LDA gives the (11-20) face of Cr4ZnC2P (P-6m2) (5.7-Å-thick slab) a total magnetic moment per atom of 0.37 μ_B/atom.

SG4 gives the (001) face of CaMgS2 (Cmcm) (10.9-Å-thick slab) a surface energy γ of 0.32 J m⁻².

LDA predicts that the (001) face of CaAs2 (Pnma) (20.7-Å-thick slab) has a workfunction of 3.74 eV.

OFR2 predicts that the Ta(Nb) defect (3-fold site) in NbN (P-62m) (1/18 substitution) (remark: doubtful: it includes the strain energy of another functional's geometry) has a substitutional energy of 0.04 eV.

PBEsol+DMFT gives Ir substituting for Mn in MnCo2Ge (Fm-3m) (1 in 8) a largest long-lived d-shell local moment in the paramagnetic state of 3.459 μ_B and a largest instantaneous d-shell magnetic moment of 3.630 μ_B.

r2SCAN gives the (101) face of Hf4IrAs (P4/mcc) (8.4-Å-thick slab) a density of states N(E) averaged over approximately EF ± 0.2 eV of 0.829 states/eV per atom.

HSE06 predicts that the (101) surface of Ca3Ag2Zn (P4/mmm) (3.4 Å film) (remark: doubtful: it includes the strain energy of another functional's geometry) has a surface energy γ of 0.76 J m⁻².

optB88-vdW predicts that a neutral Cd vacancy (next to 6 O) in Cd5B3O9F (Cm) (36-atom cell, from the pure elements) (remark: doubtful: it includes the strain energy of another functional's geometry) has a ΔEf of 4.60 eV.

BEEF-vdW predicts that the (11-20) face of CaVB4 (P6/mmm) (6.1-Å-thick slab) has a workfunction of 3.85 eV.

r²SCAN+D3(BJ)+SOC gives a sheet of Ta2Te3 (P21/m) (1 layer) (remark: doubtful: it includes the strain energy of another functional's geometry) an E_f of -0.25 eV atom⁻¹.

BEEF-vdW gives the neutral Sn(Mg) defect in Mg3RuRh2Sn3 (P-62m) (supercell of 27 atoms) a density of states N(E) averaged over approximately EF ± 0.4 eV of 0.461 states/eV per atom.

r2SCAN predicts that Mg4HfZrTi2O12 (R3) has a density of 5.052 g cm⁻³, a ⟨dNN⟩ of 1.967 Å, a cell length a of 5.165 Å, a c of 27.94 Å, a mean interatomic distance between zirconium and its 6 nearest neighbouring atoms of 2.104 Å and a mean interatomic distance between hafnium and its 6 nearest neighbouring atoms of 2.085 Å.

PBEsol gives MnFeCoNi (I-4m2) a density of states N(E) averaged over approximately EF ± 0.4 eV of 1.304 states/eV per atom, a spin polarisation near the Fermi level of 28.48 %, a polycrystalline shear modulus in the Voigt-Reuss-Hill approximation of 136.6 GPa, an aggregate Young's modulus Y (VRH) of 345.4 GPa, an elastic constant C11 of 336.3 GPa and an elastic constant C12 of 183.9 GPa. Measurements on MnFeCoNi (Fm-3m) find a shear modulus of 77 GPa (polycrystal).

r²SCAN+SOC predicts that the (100) face of Ca4Sb2N (I4/mmm) (9.5-Å-thick slab) (remark: doubtful: it includes the strain energy of another functional's geometry) has a surface energy γ of 0.79 J m⁻².

HSE06 gives the (001) face of Hf2Ta2C3 (C2/m) (15.9-Å-thick slab) a density of states N(E) averaged over approximately EF ± 0.2 eV of 0.268 states/eV per atom.

PET-OMAD-S+D3(BJ) (machine-learned potential) predicts that the Sn(As) defect (site 6 of 6) in GaAl3B2As6 (P3m1) (1/18 substitution) has a substitutional energy of 1.68 eV.

PET-OMat-S (machine-learned potential) gives Pb4SnS5 (I4/m) a polycrystalline shear modulus in the Voigt-Reuss-Hill approximation of 26.42 GPa, an aggregate Young's modulus Y (VRH) of 67.81 GPa, an elastic constant C11 of 110.9 GPa, an elastic constant C12 of 29.67 GPa, an elastic constant C13 of 15.67 GPa and an elastic constant C33 of 125.0 GPa.

r2SCAN predicts that the (0001) face of Cu3Sn (P63/mmc) (6.4-Å-thick slab) has a workfunction of 4.64 eV.

optPBE-vdW predicts that the Ba(La) defect (15-fold site) in La2Zn5Sn (P21/m) (1/8 substitution) (remark: doubtful: it includes the strain energy of another functional's geometry) has a substitutional energy of 1.05 eV.

rVV10 predicts that InAlSe3 (R3m) has an E_f of -0.63 eV atom⁻¹.

r²SCAN+SOC gives the (110) face of YAu3Ga2 (C2/m) (8.5-Å-thick slab) a calculated band gap of 0.00 eV.

r2SCAN predicts that the neutral Cr(Cd) defect in CdCrF6 (R-3) (supercell of 32 atoms) has an avg. 1NN radial relaxation around the defect (+ outward, − inward) of -0.292 Å and a largest displacement magnitude among host-lattice atoms of 0.352 Å.

TASK predicts that SrCaMgP2 (Cmc21) has an electron band mass of 0.39 mₑ.

PBEsol+U gives the Ca(Sr) defect in K2NiF4-type Sr2TiO4 (1/10 substitution) a calculated max. energy gap near EF of 2.273 eV and a calculated energy separation between the highest filled and lowest empty states of 2.273 eV. Experimentally, undoped Sr2TiO4 (K2MgF4-type layered perovskite, I4/mmm) has a band gap of 3.46 eV (powder, diffuse reflectance spectroscopy).

r²SCAN+SOC gives the neutral V(Zr) defect (site 2 of 2) in ScHfZr6 (P-6m2) (supercell of 24 atoms) a density of states N(E) averaged over approximately EF ± 0.4 eV of 1.012 states/eV per atom.

BLYP gives the (010) surface of LaNi2Zn5 (Immm) (3.6 Å film) a calculated band gap of 0.00 eV.

r²SCAN+rVV10 gives the Pb(Sc) defect in Lu2ScAlO6 (R3) (1/4 substitution) a net spin magnetic moment per cell of 1 μ_B and a highest spin moment of any atom of 0.171 μ_B.

PET-MAD-S 1.6 (machine-learned potential) predicts that Rh6CuAl5 (Cmmm) (remark: without LO-TO splitting) has a highest phonon wavenumber at q = 0 (without LO–TO splitting) of 388 cm-1.

r2SCAN predicts that the Cl(O) defect in Ca4PtBiO (I4mm) (1/5 substitution) has a cell length a of 4.712 Å, a c of 16.08 Å, a mean dopant–neighbour distance over the 5 closest atoms of 2.669 Å and a change in average atomic volume of 3.846 %.

r²SCAN+rVV10 gives the Ni(Rh) defect in AcRhH6 (R-3m) (1/4 substitution) (remark: doubtful: the moment doesn't fit the electron count, so bands are partly filled on this k-mesh) a net spin magnetic moment per cell of 0.621 μ_B and a highest spin moment of any atom of 0.223 μ_B.

LDA predicts that YScNi2Zn (Imm2) has a calculated band gap of 0.00 eV.

r2SCAN predicts that a (010) film of LiFePb2O6 (about 8 Å thick (on the ordered crystal's own axes), with Zr for the outermost Pb) has a highest spin moment of any atom of 3.289 μ_B.